InGaSeTe [P63mc, No. 186] by rVV10 => energy of formation -0.4 eV per atom
Y4CuIn [P21/m, No. 11] by PBEsol => energy of formation -0.3 eV per atom
RhAl8 [I4/mmm, No. 139] by r2SCAN+SOC => energy of formation -0.2 eV per atom
K6AsBi [P-6m2, No. 187] by r2SCAN => energy of formation -0.5 eV per atom
BaMg5Ga2 [Immm] by PET-MAD-S 1.6 (machine-learned potential) => energy of formation -0.3 eV per atom
W3Se2S3Te [Cm, No. 8] by PET-OMat-S+D3(BJ) (machine-learned potential) => energy of formation -0.7 eV per atom
W5Ta2Mo2 [Immm, No. 71] by PBEsol => energy of formation -0.1 eV per atom
HfZrAl3 [C2, No. 5] by vdW-DF3-opt2 (remark: doubtful: it includes the strain energy of another functional's geometry) => energy of formation -0.5 eV per atom
Mg2AgGaSe2S2 [Fmm2, No. 42] by HSE06 => energy of formation -1.0 eV per atom
Ca2Nb2O7 (calcium pyroniobate) [C2/m, No. 12] by PBEsol => energy of formation -3.0 eV per atom [lab value: Ca2Nb2O7 (P21): formation enthalpy -3346 kJ/mol (298.15 K)]
Li4TeSeO8 [P2221, No. 17] by LDA (remark: doubtful: it includes the strain energy of another functional's geometry) => energy of formation -1.7 eV per atom
YSc2Hf3C3N3 [Cm, No. 8] by TM (remark: doubtful: it includes the strain energy of another functional's geometry) => energy of formation -1.4 eV per atom
InGa2TeSe2 [Cm, No. 8] by r2SCAN+D3(BJ)-ATM => energy of formation -0.6 eV per atom
SrLaAgSTe2 [Cmcm, No. 63] by r2SCAN+D3(BJ)-ATM => energy of formation -1.6 eV per atom
SrLiAgO2 [P-4m2, No. 115] by SevenNet-0 (machine-learned potential) => energy of formation -1.6 eV per atom
La2Bi2O4I3Br [I4mm, No. 107] by r2SCAN+D3(BJ) => energy of formation -2.3 eV per atom
TaNb2W3Al2 [C2] by PBEsol => energy of formation -0.1 eV per atom
VB3 [C2/m, No. 12] by HSE06 => energy of formation -0.6 eV per atom
NaBaAgSnSe4 [I-4] by HSE06 => energy of formation -1.1 eV per atom
Lu4Zr3O12 [P1] by MACE-MPA-0 (machine-learned potential) => energy of formation -3.7 eV per atom
IrRh2NiAl4 [R-3m] by r2SCAN => energy of formation -1.0 eV per atom
ScPdAg [I4mm, No. 107] by mBEEF (remark: doubtful: it includes the strain energy of another functional's geometry) => energy of formation -0.7 eV per atom
La3PdGa3Ge2 [P-62m] by r2SCAN+SOC => energy of formation -0.8 eV per atom
Ba2ScBiO2Te3 [Cm, No. 8] by SevenNet-0 (machine-learned potential) => energy of formation -1.8 eV per atom